DFT results

| Crystal | Symmetry | System | Functional | Result | experiment |
|---|---|---|---|---|---|
| Be₄MoV | F4̄3m | - | DFT (r2SCAN) | mass per unit volume 5.06 g/cm³; energy relative to competing phases -4 meV per atom; cohesive energy 4.54 eV/atom; density of states at the Fermi level 0.65 per eV per atom | - |
| orthorhombic Zn₂BaAs₂ | - | - | DFT-PBE | computed bandgap energy 0.31 eV | Zn2BaAs2 (tetragonal ThCr2Si2-type (beta), I4/mmm): band gap 0.23 eV (ceramic, four-probe dc conductivity) |
| MgTaS3 | Cmcm | - | DFT-PBE | E_form -0.99 eV/atom | - |
| Co3O4 | Fd-3m | - | DFT-PBE | mean atomic volume 9.5 Å3/atom | volume 9.37 Å³/atom (diffraction) |
| Co₃HfB | P4/mbm | - | DFT (r2SCAN) | mass per unit volume 10.84 g/cm³; energy relative to competing phases 52 meV per atom; cohesive energy 5.72 eV/atom; density of states at the Fermi level 0.61 per eV per atom | - |
| Cr₂SiO₄ | Fddd | - | r2SCAN+U+rVV10 | mean atomic volume 10.8 Å3/atom | volume 10.89 Å³/atom (diffraction) |
| Pd₂O₃ | Cmmm | - | DFT-PBE | net magnetization 0.00 μ_B/atom | - |
| half-Heusler HfNiSn | F-43m | - | DFT (r2SCAN) | mass per unit volume 10.53 g/cm³; energy relative to competing phases -199 meV per atom; cohesive energy 5.44 eV/atom | density 10.5 g/cm³ (AgAsMg type, powder, X-ray density) |
| KFeO2 | Pna21 | transition: Néel | r2SCAN+U fit to orders, Monte Carlo | T_N (fit to magnetic configurations) 785 K | KFeO2 (Pbca): Néel temperature 1000 K (roughly, by neutron diffraction, on a powder) |
| RuLaP | P6₃/mmc | - | DFT-PBEsol | mean atomic volume 19.9 Å3/atom | - |
| Ni₂Co₂LaB₄ | P4̄ | - | DFT-PBE | bulk modulus B0 192 GPa | - |
| SrPaTaO6 | P-6c2 | - | DFT (r2SCAN) | E_form -3.46 eV/atom | - |
| Al₂CuLiSe₄ | I4̄ | - | r2SCAN+rVV10 | E_form -0.99 eV/atom | - |
| EuLaNaF₆ | P3 | - | DFT (r2SCAN) | mass per unit volume 5.59 g/cm³; energy relative to competing phases -20 meV per atom; cohesive energy 5.43 eV/atom | - |
| Tl₄Mg₅Gd₃ | P2/m | - | DFT (r2SCAN) | net magnetization 0.00 μ_B/atom | - |
| NbNiSr₂O₆ | I4/mcm | - | DFT (r2SCAN) | mass per unit volume 5.85 g/cm³; cohesive energy 5.86 eV/atom | - |
| Y₄SrBa₂O₉ | R3c | - | hybrid DFT (HSE06) | computed lowest direct bandgap 5.48 eV | - |
| Be₃MgBa₂P₄ | C222 | - | r2SCAN+rVV10 | computed lowest direct bandgap 0.95 eV | - |
| Ni₂La₂O₅ | Pbam | - | DFT (r2SCAN) | E_form -2.52 eV/atom | - |
| Ni₆Zr₅Mg₄ | Amm2 | - | DFT (r2SCAN) | net magnetization 0.00 μ_B/atom | - |
| Mn₂MgAs₂ | P3̄m1 | - | r2SCAN+rVV10 | largest site-resolved magnetic moment 3.97 μ_B; magnetization 0.00 T; lowest energy among non-FM spin configurations, referenced to FM -355 meV per magnetic atom | - |
| AuKS₂ | P4/mbm | - | an optimally tuned hybrid with spin-orbit coupling | computed bandgap energy 2.47 eV | - |
| Sr3SbBr3 | Pm-3m | - | HSEsol | computed lowest direct bandgap 2.14 eV; computed band gap including spin-orbit coupling 1.96 eV; mass per unit volume 4.03 g/cm³; energy relative to competing phases 9 meV per atom | - |
| Cs₂SBr₆ | Fm3̄m | - | r2SCAN+rVV10 | mean atomic volume 32.9 Å3/atom | - |
| CuLi₅Te₃ | P3m1 | - | DD-r2SCANH with spin-orbit coupling | excess of the smallest direct bandgap over the fundamental bandgap at the DD-r2SCANH level 0.26 eV | - |
| WHfTe | P4/nmm | - | r2SCAN+rVV10 | net magnetization 0.00 μ_B/atom | - |
| Ti₅Si₃ | P6₃/mcm | - | DFT (r2SCAN) | mass per unit volume 4.38 g/cm³; energy relative to competing phases -37 meV per atom; cohesive energy 5.48 eV/atom; density of states at the Fermi level 0.49 per eV per atom | density 4.32 g/cm³ (hexagonal, theoretical density) |
| KH3C2O6 | R-3 | - | r2SCAN+rVV10 | mean atomic volume 10.7 Å3/atom | - |
| YCo2 | I41/amd | - | DFT (r2SCAN) | largest site-resolved magnetic moment 1.50 μ_B; magnetization 0.50 T; Fermi-level spin polarization magnitude 38 %; lowest energy among non-FM spin configurations, referenced to FM 25.9 meV per magnetic atom | YCo2 (amorphous): saturation moment per atom 1.07 μB (per Co atom, extrapolated to 0 K) |
| C₂ONBr | P1̄ | - | r2SCAN+rVV10 | E_form 0.06 eV/atom | - |
| ThC₉ | P3̄m1 | - | r2SCAN+rVV10 | net magnetization 0.00 μ_B/atom | - |
| Al₂BeS₄ | Pnma | - | r2SCANh | net magnetization 0.00 μ_B/atom | - |